{"compound": "Co1 Mo1 W6", "space_group": "P-6m2, hexagonal", "method": "vdW-DF-cx", "atomic volume [Å^3/atom]": 15}
{"compound": "Ga1 Hg1", "space_group": "P213, cubic", "system": "uniaxial strain ∥ [001]: +2%", "method": "DFT-PBE", "atomic volume [Å^3/atom]": 23}
{"compound": "Al1 As1 In2 P2", "space_group": "P3m1, trigonal", "system": "-3% equibiaxial strain in (0001)", "method": "GFN1-xTB (tight binding)", "atomic volume [Å^3/atom]": 24}
{"compound": "SiO2 (silicon(IV) oxide)", "space_group": "I41/amd, tetragonal", "method": "PET-OMAD-S (machine-learned potential)", "atomic volume [Å^3/atom]": 9, "observed": "SiO2 (P3221): volume 13.03 Å³/atom (diffraction)"}